Compound; Symmetry; Case; Method; Remark; Result; experiment
Ni3Sb; Pmmn; +2% uniaxial deformation along [001]; DFT (PBEsol); -; near-Fermi-level density of states (DOS, window half-width ≈ 0.2 eV) 0.776 states/eV per atom; -
MoS8Sn3; R-3m; -; PET-OMat-S (machine-learned potential); -; V/N 24 Å3/atom; -
O6RuSr2Zr; I4/m; -3% (001) biaxial strain; DFT (r2SCAN); -; total magnetic moment per atom 0.2 Bohr magnetons per atom; -
TaMoSe2Te2; P-6m2; +3.6% biaxial strain in the (0001) plane; SCAN; -; near-Fermi-level density of states (DOS, window half-width ≈ 0.2 eV) 0.555 states/eV per atom; -
ordered Mg0.5Zn0.5O; P3m1; -; DFT (PBE); -; hole eff. mass (directional harmonic avg.) 0.985 m_0; -
Heusler Co2MnSi; Fm-3m; +2.25% shear strain between [110] and [001]; DFT (PBE); -; total magnetic moment per atom 1.2 Bohr magnetons per atom; unstrained Co2MnSi (Fm-3m): saturation moment per atom = 1.225 μB
Ca3RuFeO6; R-3c; -; PBE+U; -; V/N 12 Å3/atom; -
InAl3O6; Cm; -; WC; -; hole eff. mass (directional harmonic avg.) 2.886 m_0; -
AgBr6Rb2Sc; Fm-3m; +3% (111) biaxial strain; optB88-vdW; -; effective mass of electrons 0.54 m_0; -
2H-silicon carbide; -; +1.5% (0001) biaxial strain; DFT (PBE); -; "E_strain 8.139 meV per atom; ⟨σ∥⟩ (tension positive) 8.244 GPa"; -
In7N5As2; R3m; -; PET-OMAD-S (machine-learned potential); without LO-TO splitting; highest phonon wavenumber at q = 0 (without LO–TO splitting) 552 1/cm; -
ZB gallium arsenide; -; ε_biax = +2% in the (110) plane, all other strains zero; PBE+D4; -; calculated energy gap 0.0 eV; unstrained GaAs (sphalerite, F-43m): band gap = 1.42 eV (298 K)